First-principles data

Formula	Symmetry	Theory	Remark	Formation energy [eV/atom]	expt.
half-Heusler ZrNiSn	F-43m	PET-OMat (a learned potential that was trained on PBE), at its own relaxed structure and not DFT's	-	-0.68	-
LiFePO4	Pnma	vdW-DF3-opt2	-	-2.06	formation enthalpy = -1616 kJ/mol (high-temperature drop calorimetry)
Au2V	#63	DFT-PBEsol	-	-0.04	-
Co2GaV	#225	HSE06+D3	-	-0.35	formation enthalpy = -113.6 kJ/mol (powder, 298 K, high-temperature direct synthesis calorimetry)
Al3H3Mn2O14Si3	#11	vdW-DF-cx	-	-2.41	-
perovskite samarium scandate	-	DFT-PBE	-	-3.49	-
defect chalcopyrite zinc indium telluride	-	AM05	-	-0.34	-
silver(I) tungstate	#34	rev-vdW-DF2	-	-1.34	Ag2WO4 (phase not stated): formation enthalpy = -221.2 kcal/mol (298 K)
CsSmGeSe4	P212121	PBE0	-	-1.35	-
chromium germanium carbide MAX phase	-	revPBE	-	-0.06	-
BiO8Se2V	#14	r2SCAN+D4	-	-1.47	-
NaCl-type barium sulfide	-	r2SCAN+D3	-	-2.46	formation enthalpy = -460.2 kJ/mol (298.15 K)
disodium octaborate	#14	revPBE	it relaxed far from the starting structure	-2.29	formation enthalpy = -5902.8 kJ/mol (298 K)
rock-salt rubidium iodide	-	rev-vdW-DF2	-	-1.53	formation enthalpy = -331.8 kJ/mol (cubic, 298 K)
SrCu2O2	I41/amd	PBE0	-	-1.46	-
CaC2-type lutetium dicarbide	#139	rev-vdW-DF2	-	-0.24	formation enthalpy = -117 kJ/mol (298 K)